Simulation summary

Compound; Symmetry; System; Method; Remark; Result; experiment
La2Ir2Ni; #71; +4.5% equibiaxial strain in (001), other strain components zero; DFT-PBEsol; without LO-TO splitting; maximum zone-center phonon frequency (no LO-TO splitting) 177 cm^-1; -
Li2HfCl6 (lithium hexachlorohafnate); #162; constrained to the Li2HfBr6 lattice; r2SCAN+D3(BJ); without LO-TO splitting; maximum zone-center phonon frequency (no LO-TO splitting) 319 cm^-1; -
stannite-type Cu2HgSnTe4; -; -; DFT-PBEsol; -; E_form -0.12 eV per atom; -
Pd3In; #221; -; DFT-r2SCAN; -; electrical resistivity at 300 K 10.3 uOhm cm; -
Ag2CuAsS4; #82; -; MS2; -; calculated band gap 0.56 eV; -
RuIrGe2; #123; -; DFT (LDA); -; E_form -0.13 eV per atom; -
CsKIn2Pb2; #99; under +2.25% shear between [100] and [001]; DFT-r2SCAN; -; lowest q = 0 optical phonon frequency ν_opt (minus sign if imaginary) 25.20 cm^-1; -
BaCa2I6; #166; -; DFT-r2SCAN; -; orientationally averaged effective hole mass (harmonic average) 0.892 m₀; -
MgB2GeO6; #148; -; DFT-r2SCAN; -; E_form -2.52 eV per atom; -
Cs2K2OIBr; #107; -; DSH; -; calculated smallest valence-to-conduction band gap at the same k-point 4.563 eV; -
Ti2PtNiGe2; P-4m2; -; DFT-PBEsol; -; "orientationally averaged effective hole mass (harmonic average) 0.725 m₀; isotropic shear modulus μ (Hill approximation) 75.56 GPa; VRH Young's modulus 196.3 GPa; elastic modulus C11 266.1 GPa; elastic modulus C12 85.22 GPa"; -
B2 RuAl; Pm-3m; -1.5% biaxial strain in the (110) plane; DFT-r2SCAN; -; mean atomic volume 13.0 A^3/atom; unstrained RuAl (Pm-3m): volume 13.39 Å³/atom (diffraction)